Computed values

Formula; Space group; measured; Method; Result
triclinic C₉H₉NNaO₇PS; P1̄; -; r2SCAN+rVV10; "electron occupation of the 2p subshell per nitrogen atom 3.2; DOS-weighted average of E − E_VBM over occupied N 2p states -6.77 eV; electron occupation of the 1s subshell per hydrogen atom 0.7; DOS-weighted average of E − E_VBM over occupied H 1s states -6.28 eV; electron occupation of the 3p subshell per sulfur atom 3.9; DOS-weighted average of E − E_VBM over occupied S 3p states -3.52 eV"
cubic Mn₂FeRu; F4̄3m; -; r2SCAN; formation enthalpy 0.00 eV/atom
tetragonal Ba₄SbSe₂; I4₁/amd; -; r2SCAN+rVV10; Fermi-level density of states 0.37 per eV per atom
orthorhombic CdTe; Pbca; "CdTe (F-43m): formation enthalpy = -101 kJ/mol (at 298 K, by metal solution calorimetry); CdTe (zincblende, F-43m): density = 5.87 g/cm³; CdTe (β, F-43m): cohesive energy = 2.08 eV per atom (298 K)"; r2SCAN+rVV10; "E above hull 53 meV atom⁻¹; E_coh per atom 2.38 eV/atom; crystallographic density Dx 5.70 g/cm^3; formation energy per atom including spin-orbit coupling -0.456 eV/atom"
monoclinic Ca₂Mn(BO₃)₂; C2/m; -; r2SCAN+U; "Néel temperature 7.2 K; MFA critical temperature Tc 21 K; Curie–Weiss θ -26 K"
monoclinic Ti₂Nb₂In; C2/m; -; r2SCAN; "unscreened plasma frequency 2.67 eV; Fermi velocity vF (rms) 2.49 ×10⁵ m/s; ρ0λ product 18.9 ×10⁻¹⁶ Ω m²; ħω_p,min 2.20 eV; ωp,max 2.99 eV; best-axis ρλ 15.7 ×10⁻¹⁶ Ω m²"
orthorhombic NdRhGe; Pnma; -; r2SCAN; "optical dielectric constant (real part, 633 nm) 7.8; Im(ε) at 633 nm 16"
orthorhombic ScPd₂Al₄; Pnma; -; r2SCAN; calculated bandgap energy 0.00 eV
tetragonal Zr₄GaSb; P4/mcc; -; r2SCAN; "average Zr Bader charge 0.76 e; average Ga Bader charge -1.64 e; average Sb Bader charge -1.41 e"
hexagonal Nb₅Pt₃O; P6₃/mcm; -; r2SCAN; "average Nb Bader charge 1.32 e; average Pt Bader charge -1.74 e; average O Bader charge -1.37 e"
Cs2EuCl5; Pnma; -; r2SCAN+rVV10; "E above hull 12 meV atom⁻¹; E_coh per atom 3.72 eV/atom; crystallographic density Dx 3.67 g/cm^3"
tetragonal Y₄GeS₃; I4/mmm; -; r2SCAN; "4d-projected local density of states at the Fermi level per eV per yttrium atom 0.49; 4s-projected local density of states at the Fermi level per eV per germanium atom 0.003; 4p-projected local density of states at the Fermi level per eV per germanium atom 0.16; 3p-projected local density of states at the Fermi level per eV per sulfur atom 0.058"